| formula | space group | system | experiment | functional | remark | result |
|---|---|---|---|---|---|---|
| tetragonal Pb<sub>3</sub>U | P4/mmm | - | Pb3U (Pm-3m): ordered moment 1.7 μB (polycrystal, for U, 4.2 K, powder neutron diffraction) | LDA | - | DOS near E<sub>F</sub> (about ±0.4 eV) 1.957 states/eV per atom; maximum site-projected spin moment 2.185 μ_B |
| rhombohedral AlMo<sub>3</sub>Nb<sub>3</sub>Ta | R3 | - | - | MACE-MPA-0 (machine-learned potential) | - | elastic constant C<sub>44</sub> 85.26 GPa; Poisson's ratio from the Hill-averaged bulk and shear moduli 0.351; polycrystalline longitudinal sound velocity 5.345 km s⁻¹; polycrystalline shear wave velocity 2.559 km s⁻¹; Debye temperature (elastic) 333.2 K |
| cubic PbFeBa<sub>2</sub>O<sub>6</sub> | Fm-3m | under 9 GPa | - | r²SCAN | not the ground state | magnetic moment 0.4 μB/atom |
| monoclinic K<sub>3</sub>AsP<sub>2</sub> | C2/c | +1.6% [100] uniaxial strain, lateral dimensions fixed | - | r²SCAN | - | average electron effective mass 2.79 mₑ |
| cubic PbSr<sub>3</sub>O<sub>4</sub> | Pm-3m | with the lattice vectors of Sr<sub>3</sub>CaO<sub>4</sub> | - | TM | - | calculated energy band gap 1.2 eV |
| AsS | P63mc | - | - | SCAN+rVV10 | - | DOS near E<sub>F</sub> (about ±0.2 eV) 0.735 states/eV per atom; mean Fermi velocity ⟨v<sub>F</sub>⟩ 4.144 10⁵ m/s; structural energy difference relative to the C2/c form 578.3 meV per atom |
| TiO2 | P6222 | - | TiO2 (P42/mnm): volume 10.41 Å³/atom (diffraction) | PBEsol | - | average volume per atom 20 Å³/atom |
| rhombohedral ZrHf<sub>5</sub>O<sub>3</sub> | R3 | - | - | PBEsol | - | frequency of the lowest Γ-point optical mode (negative values denote imaginary frequencies) 91.83 1/cm |
| orthorhombic PbLi<sub>2</sub>GeS<sub>3</sub>Se | Cmm2 | Cm-type order, 44% pairs of dissimilar atoms | - | HSE06 | - | ΔH<sub>f</sub> -0.9 eV atom⁻¹ |
| orthorhombic CsGeI<sub>2</sub>Br | Pmmm | - | - | optB88-vdW | - | frequency of the lowest Γ-point optical mode (negative values denote imaginary frequencies) -102.2 1/cm |
| monoclinic Y<sub>5</sub>LaAs<sub>6</sub> | C2/m | - | - | r²SCAN | - | a 7.215 Å; b lattice parameter 12.50 Å; length of lattice vector c 7.215 Å; ρ 5.595 g/cc; mean nearest-neighbour distance 2.910 Å; conventional unit-cell parameter β 109.5 ° |
| monoclinic SnGe | P2<sub>1</sub> | - | - | LDA | - | average volume per atom 24 Å³/atom |